First-principles data

[PET-MAD-S 1.6 (machine-learned potential)] chalcopyrite ZnSiP2 (remark: without LO-TO splitting): highest-frequency Γ mode without LO–TO splitting = 467 cm⁻¹; vs experimental value: highest zone-centre phonon = 494 cm⁻¹ (optical phonon spectroscopy)
[DFT-PBEsol] CaCo2P2 (space group I4/mmm): lowest optical phonon frequency at Γ (imaginary shown as negative) = 202.8 cm⁻¹
[DD-RSH-CAM] RbBiOTe (space group R3m): theoretical E_gap = 1.81 eV
[DFT (LDA)] wurtzite MgTe, ε_biax = -1.5% in the (0001) plane: volume per atom = 32.4 Å³/atom; vs experimental value: unstrained MgTe (P63mc): volume = 33.00 Å³/atom (diffraction)
[DFT-r2SCAN] Cs2AgYCl6 (space group Fm-3m) (remark: without LO-TO splitting): highest-frequency Γ mode without LO–TO splitting = 295 cm⁻¹
[DFT-PBEsol] K2PdSe2 (space group Immm): theoretical E_gap = 0.77 eV
[vdW-DF-cx] LiCuS (space group P6_3/mmc) (remark: without LO-TO splitting): highest-frequency Γ mode without LO–TO splitting = 413 cm⁻¹
[B3LYP] CdIn2SiO6 (space group R3), ε_biax = +2.25% in the (0001) plane: theoretical direct gap E_g,dir = 3.362 eV